First-principles data

[v2-sregTM] B20 manganese monosilicide: mean density of states in a window of roughly ±0.2 eV centred on EF = 0.478 states/eV per atom, spin polarization ratio near the Fermi energy = -80.99 %, largest atomic spin magnetic moment = 1.085 Bohr magnetons; vs expt.: ordered moment = 0.4 μB (cubic B20, for Mn, 0 K)
[rVV10] ZrSn3S3Se5 (P3m1), on the lattice of TiSn3S3Se5: lowest q = 0 optical phonon frequency ν_opt (minus sign if imaginary) = 17.26 cm^-1
[DFT (r2SCAN)] LiAgGeO3 (P2_12_12_1, orthorhombic) (remark: doubtful: the cell and its end members may not have kept one structure): energy relative to the composition-weighted average of Ag2GeO3 and Li2GeO3 in their P212121 forms = -10.86 meV/atom
[HSEsol] KInO2 (R3m): calculated band gap Eg = 3.82 eV
[DFT (PBEsol)] InGa5AlP7 (R3m, rhombohedral): directional harmonic mean hole mass ⟨1/mh*⟩⁻¹ = 0.314 mₑ, shear modulus (VRH average) = 47.59 GPa, modulus of elasticity (Hill average) = 119.5 GPa, C11 = 152.4 GPa, C12 = 49.13 GPa
[PBE0] CaZn7O8 (P3m1, trigonal), +2.25% biaxial strain in the (10-10) plane: calculated band gap Eg = 3.37 eV
[DFT (PBEsol)] Hg2Zn3S5 (R3m, rhombohedral), +2% uniaxial strain along [11-20]: lowest q = 0 optical phonon frequency ν_opt (minus sign if imaginary) = 22.86 cm^-1
[hybrid DFT (HSE06)] La5ScIn2N2 (I4/mmm, tetragonal): ΔEf = -0.98 eV/atom
[MN15] AgCd2AlSe4 (I-42m, tetragonal): calculated band gap Eg = 3.08 eV
[BLYP+D3(BJ)] Cs2MgI2Cl2 (I4/mmm, tetragonal): ΔEf = -2.09 eV/atom
[rVV10] BiSbAlS4Br (Cm, monoclinic), -0.8% biaxial strain in the (001) plane: volume = 24.0 Å³ per atom
[rVV10] Hf2PtSe4Te2 (P3m1, trigonal): C33 = 36.19 GPa, C44 = 12.18 GPa, ν (Hill average) = 0.251
[HSE03] Rh2Ni2Mg3In (Fmmm, orthorhombic): volume = 14.6 Å³ per atom
[DFT (PBEsol)] Li2SnGeSe3S (Cm, monoclinic), +0.8% biaxial strain in the (100) plane (remark: without LO-TO splitting): highest phonon wavenumber at q = 0 (without LO–TO splitting) = 362 cm^-1
[DD-r2SCANH] Zn2GeO4 (I-42m), on the lattice of Zn2SiO4: calculated smallest direct gap = 5.592 eV; vs expt.: unstrained Zn2GeO4 (R-3): band gap = 4.68 eV
[GFN1-xTB (tight binding)] SnSi3 (P-4m2, tetragonal), at 0.5 GPa: lowest q = 0 optical phonon frequency ν_opt (minus sign if imaginary) = 71.47 cm^-1
[DFT (PBEsol)] In4AlP5 (Imm2) (remark: without LO-TO splitting): highest phonon wavenumber at q = 0 (without LO–TO splitting) = 413 cm^-1
[rVV10] Ga2SnGeSe2 (R3m): C44 = 10.53 GPa, ν (Hill average) = 0.295
[DFT (r2SCAN)] Cu3AuInSn (P3m1, trigonal): density = 10.68 g cm⁻³, average distance from each atom to its closest neighbor = 2.702 Å, cell parameter a = 4.497 Å, c-axis lattice parameter = 5.514 Å, average Cu-site bond length (first coordination sphere) = 2.885 Å
[AM05] BaCa3Se4 (P4/mmm): calculated band gap Eg = 2.10 eV
[DFT (PBEsol)] Rb2LiSb (Cmcm): largest normal-mode wavenumber at the simulation cell's Brillouin-zone center = 435.3 cm^-1
[rVV10] V8Te3Se (I4mm, tetragonal): bulk modulus B0 = 64 GPa
[r2SCAN+rVV10] WNi3 (P6_3/mmc, hexagonal): mean density of states in a window of roughly ±0.2 eV centred on EF = 0.892 states/eV per atom
[DFT (r2SCAN)] Mo4Al3 (I4/mmm, tetragonal): ρ(300 K) = 66.1 μΩ·cm